{"formula": "2H-carborundum", "sg": "P6_3mc, #186", "case": "lithium-for-silicon substitution (Li_Si), 1 in 36", "xc": "DFT (PBEsol)", "remark": "doubtful: the moment doesn't fit the electron count, so bands are partly filled on this k-mesh", "total spin magnetic moment of the cell [μB]": 1.222, "maximum site-projected spin moment [μB]": 0.270}
{"formula": "ordered Cd0.8Hg0.2S0.8Se0.2", "sg": "Cm, #8", "xc": "PET-MAD-S 1.6+D3(BJ) (machine-learned potential)", "Voigt–Reuss–Hill shear modulus [GPa]": 13.58, "aggregate Young's modulus Y (VRH) [GPa]": 37.83, "νH": 0.393, "longitudinal wave speed cL in a polycrystal [km s⁻¹]": 3.736, "isotropic aggregate VS [km s⁻¹]": 1.567, "Debye temperature (elastic) [K]": 178.7}
{"formula": "Ca2Zn3In", "sg": "Cm", "case": "(010) surface, 4.5 Å film", "xc": "HSE06 hybrid DFT", "theoretical band gap Eg [eV]": 0.00}
{"formula": "germanium(II) iodide", "sg": "P-3m1, #164", "case": "ultrathin sheet, 1 layer", "xc": "HSE06 hybrid DFT", "theoretical band gap Eg [eV]": 2.83}
{"formula": "ZrW2O8", "sg": "Pmn21", "case": "Cl substituting for O (site 4 of 6), 1 in 32", "xc": "HSE06 hybrid DFT", "theoretical largest gap near EF [eV]": 3.016, "theoretical occupied-unoccupied gap [eV]": 1.491, "total spin magnetic moment of the cell [μB]": 1, "maximum site-projected spin moment [μB]": 0.405, "experimental value": "undoped ZrW2O8 (P213): optical gap = 4.0 eV (at an unstated temperature)"}
{"formula": "HfSe6Sn2", "sg": "P-3m1, #164", "case": "neutral selenium vacancy (V_Se) (site 1 of 3), 36-atom cell, from the pure elements", "xc": "DFT-LDA", "remark": "doubtful: it includes the strain energy of another functional's geometry", "formation enthalpy [eV]": 3.80}
{"formula": "diarsenic pentasulfide", "sg": "Fdd2, #43", "xc": "DFT (PBEsol)", "cell parameter a [Å]": 10.55, "lattice parameter b [Å]": 22.46, "c [Å]": 6.433}
{"formula": "BCuSe2 (010)", "sg": "Pna2_1, #33", "case": "7.3 Å film", "xc": "HLE16", "electron affinity [eV]": 4.46}
{"formula": "Au2Cu3", "case": "(001) slab, about 15 Å thick, with Ag for the outermost Au", "xc": "DFT-LDA", "DOS near EF (about ±0.2 eV) [states/eV per atom]": 0.309}
{"formula": "CrCo3Te4Br4", "sg": "P1", "xc": "rVV10", "mean bond length at the Cr site for 6-fold coordination [Å]": 2.644}
{"formula": "ordered Cd0.6Hg0.4S0.4Te0.6 (010)", "sg": "Cm, #8", "case": "8.8 Å film", "xc": "HSE06 hybrid DFT", "electron affinity [eV]": 3.98}
{"formula": "Pd3Sn", "sg": "R-3m, #166", "xc": "SCAN", "theoretical band gap Eg [eV]": 0.00}
{"formula": "Ge2Hf2V", "sg": "P4/mbm, #127", "xc": "mBEEF", "atomic volume [Å^3/atom]": 16.7}
{"formula": "In2Pt (101)", "sg": "I4/mcm, #140", "case": "6.4 Å film", "xc": "HSE06 hybrid DFT", "remark": "doubtful: it includes the strain energy of another functional's geometry", "E_surf [J/m^2]": 0.83}
{"formula": "BaAgGa3", "sg": "I4mm", "case": "neutral Ba vacancy, 25-atom cell", "xc": "SCAN+rVV10", "DOS near EF (about ±0.4 eV) [states/eV per atom]": 0.426}
{"formula": "Co2Sb3", "sg": "R-3c, #167", "case": "neutral antimony self-interstitial (Sb_i), 30-atom cell", "xc": "r2SCAN meta-GGA", "remark": "doubtful: the average over energy may be far from the value at the Fermi level itself, and can even change the other way", "DOS near EF (about ±0.4 eV) [states/eV per atom]": 0.620}
{"formula": "N2ScY", "sg": "Pmmm, #47", "case": "neutral yttrium vacancy (V_Y) (site 1 of 2), 24-atom cell", "xc": "DFT-LDA", "remark": "doubtful", "total spin magnetic moment of the cell [μB]": 0.411, "maximum site-projected spin moment [μB]": 0.129}
{"formula": "NiGaSi2O6", "sg": "R3", "xc": "r2SCAN meta-GGA", "magnetization M [μB/atom]": 0.11}
{"formula": "WMo3S2Te6", "sg": "Cm", "case": "neutral Te vacancy (site 1 of 6), 24-atom cell", "xc": "DFT (PBEsol)", "theoretical occupied-unoccupied gap [eV]": 0.000}
{"formula": "C2TaZr (100)", "sg": "P4/nmm, #129", "case": "9.6 Å film", "xc": "r2SCAN meta-GGA", "workfunction [eV]": 3.47}
{"formula": "Sc2MnRh5B2", "sg": "P4/mbm", "case": "V substituting for Mn, 1 in 4", "xc": "r2SCAN+rVV10", "remark": "not the ground state", "substitution energy [eV]": 0.13}
{"formula": "TlP5", "sg": "Pmc21", "xc": "r2SCAN meta-GGA", "ΔEf [eV per atom]": -0.06}
{"formula": "sodium carbodiimide (010)", "sg": "C2/m, #12", "case": "4.9 Å film", "xc": "N12", "theoretical band gap Eg [eV]": 2.52}
{"formula": "dihafnium nitride", "sg": "P-3m1, #164", "xc": "DFT (PBEsol)", "K0 [GPa]": 184}